DFT results

Compound	Space group	System	Method	Remark	Result	expt.
Ca3C3I2	Cmcm, orthorhombic	-	r²SCAN+rVV10	-	formation energy -0.8 eV/atom	-
AlInMg2Er2La2	P-4m2, tetragonal	-	r²SCAN, at 300 K with vibrations	-	volume at 300 K with vibrations by r2SCAN 27.69 Å³ per atom	-
Ta3ScN6	Ibca, orthorhombic	-	r2SCAN	-	density 9.49 g/cm³; energy above competing phases 19 meV/atom; cohesive energy 7.10 eV/atom	-
ordered Mg0.25Zn0.75Se(010) slab	Pmn2_1, orthorhombic	-	r2SCAN	-	surface energy 0.4 J/m2	-
InB	R-3m, rhombohedral	-	r2SCAN	-	density 6.40 g/cm³; energy above competing phases 370 meV/atom; cohesive energy 3.92 eV/atom; states at Fermi level 0.31 per eV per atom	-
RuFeMg2O6	R3, rhombohedral	-	r²SCAN+U	-	shear modulus 90 GPa; Young's modulus 231 GPa	-
IrCoO3	P-1, triclinic	-	r²SCAN+U	-	volume 11 Å³/atom	-
AlOsFe2	P4_2/mmc, tetragonal	-	r2SCAN	-	magnetic moment 1.5 μB/atom	-
NbNiC	Pmma	-	r2SCAN	-	bulk modulus 249 GPa	-
dialuminum trisulfide	I-42d, tetragonal	-	r2SCAN	-	calculated band gap 4.3 eV	Al2S3 (P61): band gap 4.1 eV
Rb2K2ZrPo4	Pnma	-	r2SCAN	-	density 4.47 g/cm³; energy above competing phases -12 meV/atom; cohesive energy 3.01 eV/atom	-
(AsF3)(BF3)	P212121	-	r²SCAN+rVV10	-	magnetic moment 0.0 μB/atom	-
CrMn7BeAl3B8	Pmm2	-	r2SCAN	-	volume 9 Å³/atom	-
Pt3Y2Ge3	Im-3m, cubic	-	r2SCAN	-	volume 20 Å³/atom	-
AlBeBO4	Cmcm, orthorhombic	-	HSE06	-	calculated band gap 8.1 eV	-
Ce2LaH6	Immm, orthorhombic	-	r2SCAN	-	energy to give off H2 2.02 eV per molecule; mass that the first step gives off as H2 0.95 %	-
Cu4O	Pmma	-	r2SCAN	-	volume 12 Å³/atom	-
aragonite calcium carbonate	Pnma, orthorhombic	-	an optimally tuned hybrid (PBE-based)	-	calculated excess of the least direct gap over the band gap, by the optimally tuned hybrid 0.01 eV; tuned share of exact exchange at short range 36.7 %; spread of the Wannier function that it's tuned on 1.67 Å²	-
Sn2MnHf	I4/mmm, tetragonal	-	r2SCAN	the magnetic order is undecided	magnetic moment 0.0 μB/atom	-
chalcopyrite lithium aluminum ditelluride	-	-	r²SCAN+rVV10	-	bulk modulus 32 GPa	-
Zr5Os2B8	Immm	-	r2SCAN	the magnetic order is undecided	largest atomic moment 0.55 μB; magnetisation 0.00 T; size of the spin polarisation at Fermi level 0.00 %; lead of parallel spins over the best other order -2 meV per magnetic atom	-
Au5CuSe3	P1, triclinic	-	r²SCAN+rVV10	-	formation energy -0.1 eV/atom	-
monoclinic divanadium trioxide	-	bands: r2scan, kelvin: 600	r²SCAN+DMFT on the frontier bands at 600 K, paramagnetic	-	lasting local moment by DMFT on the frontier bands 1.9 μB	-
strontium zirconium trioxide	R-3, rhombohedral	-	r2SCAN	-	volume 15 Å³/atom	SrZrO3 (Pnma): volume 13.79 Å³/atom (diffraction)
Sc4B3Bi	P-6m2, hexagonal	-	PET-OMat, harmonic, on a structure that the potential relaxed and DFT didn't	-	lowest optical phonon at Γ (negative if imaginary) by a learned potential 26 cm⁻¹; highest phonon at Γ without the LO shift by a learned potential 725 cm⁻¹; lowest phonon among the waves that double the cell (negative if imaginary) by a learned potential 13 cm⁻¹; most imaginary phonon (negative, or 0 if there is none) by a learned potential 0 cm⁻¹; top of the phonon spectrum by a learned potential 725 cm⁻¹; mean phonon frequency by a learned potential 314 cm⁻¹	-
beta-trilithium antimonide	-	compare: structure	PBEsol	-	volume in PBEsol 17.05 Å³ per atom; formation energy in PBEsol -0.655 eV per atom	volume 17.64 Å³/atom (diffraction)
NiMg2LiO4	C2/m, monoclinic	-	r²SCAN+U	-	magnetic moment 0.0 μB/atom	-
TiYLaO5	Pnma, orthorhombic	-	PET-MAD, harmonic, on a structure that the potential relaxed and DFT didn't	-	lowest optical phonon at Γ (negative if imaginary) by a learned potential 65 cm⁻¹; highest phonon at Γ without the LO shift by a learned potential 812 cm⁻¹; lowest phonon among the waves that double the cell (negative if imaginary) by a learned potential 47 cm⁻¹; most imaginary phonon (negative, or 0 if there is none) by a learned potential 0 cm⁻¹; top of the phonon spectrum by a learned potential 830 cm⁻¹; mean phonon frequency by a learned potential 327 cm⁻¹	-
ScGe3N5	I4/m, tetragonal	-	r2SCAN	-	magnetic moment 0.0 μB/atom	-
MoNbO2	Cmc2_1, orthorhombic	-	r2SCAN	-	volume 13 Å³/atom	-
Sn2OS3	P6_3mc, hexagonal	-	r²SCAN+rVV10	-	magnetic moment 0.0 μB/atom	-
Nb2OTe2	P2/m	-	r²SCAN+rVV10	-	volume 23 Å³/atom	-